DFT results

| Crystal | Space group | System | Functional | Remark | Result | lab value |
|---|---|---|---|---|---|---|
| 2H-WS2 | - | shear strain of +3.38% between the [11-20] and [0001] directions | rVV10 | - | E(ε) − E(0) 0.923 meV atom⁻¹; shearing stress 0.451 GPa | - |
| potassium barium ruthenium oxide (KBaRu2O6) | Pmmm | - | MACE-MPA-0 (machine-learned potential) | - | Hill-averaged shear modulus G_H 63.16 GPa; VRH-averaged elastic modulus E 167.2 GPa; Voigt-Reuss-Hill Poisson ratio ν_VRH 0.324; polycrystalline longitudinal sound velocity 6.300 km/s; transverse elastic wave velocity in the polycrystal 3.216 km/s; Debye temperature from elastic wave velocities 457.4 K | - |
| TiAuAl intermetallic | Immm | - | SCAN | - | calculated band gap E_g 0.00 eV | - |
| Zr2Mg intermetallic | I4/mmm | - | HSE06 hybrid DFT | without LO-TO splitting | highest-frequency Γ mode without LO–TO splitting 218 cm-1 | - |
| B2NP | P-4m2 | (001) plane strained biaxially by +2.4% | rev-vdW-DF2 | - | hole eff. mass (directional harmonic avg.) 0.311 m₀ | - |
| LaPdIn3 intermetallic | I4mm | - | DFT (PBEsol) | - | compression modulus 75 GPa | - |
| Pb3TeO4I2 | Amm2 | - | MS-B86bl | - | enthalpy of formation -0.91 eV per atom | - |
| theta-Al2Cu | I4/mcm | - | HSE06 hybrid DFT | - | V/N 14.8 A^3/atom | volume = 14.96 Å³/atom (diffraction) |
| NaZn2AlTe4 | I-42m | - | PET-OMat-S (machine-learned potential) | - | second-order elastic constant C44 15.58 GPa; Voigt-Reuss-Hill Poisson ratio ν_VRH 0.337; polycrystalline longitudinal sound velocity 3.353 km/s; transverse elastic wave velocity in the polycrystal 1.664 km/s; Debye temperature from elastic wave velocities 174.7 K | - |
| ZnInNO | Pmc21 | - | DFT (PBEsol) | - | V/N 13.7 A^3/atom | - |
| hafnium zinc tin oxide (Hf4ZnSnO2) | P-6m2 | - | DFT (PBEsol) | - | enthalpy of formation -1.24 eV per atom | - |
| Ga3AlN3Sb | Cm | (001) plane strained biaxially by -1.2% | BEEF-vdW | - | density of electronic states g(E) within roughly 0.2 eV on either side of the Fermi level 0.060 states/eV per atom; E(ε) − E(0) 2.186 meV atom⁻¹; direction-averaged in-plane stress σ_ip (positive for tension) -1.902 GPa | - |
| NiPt intermetallic | R-3m | (10-10) plane strained biaxially by +1.5% | PBEsol+DMFT | - | calculated band gap E_g 0.00 eV | unstrained Pt0.5Ni0.5 (alloy, disordered fcc, Fm-3m): band gap = 0 eV (a metal, no gap) |
| CaTlO6Cl | P312 | - | DFT (PBEsol) | - | compression modulus 92 GPa | - |
| CdSiP2 | I-42d | 2 GPa | HSE06 hybrid DFT | - | calculated band gap E_g 1.98 eV | CdSiP2 (chalcopyrite, I-42d) at ambient pressure: band gap = 2.2 eV (298 K) |
| beta-Si3N4 | P63/m | 6 GPa | GFN1-xTB (tight binding) | - | V/N 11.0 A^3/atom | Si3N4 (P63/m) at ambient pressure: volume = 10.40 Å³/atom (295 K, diffraction) |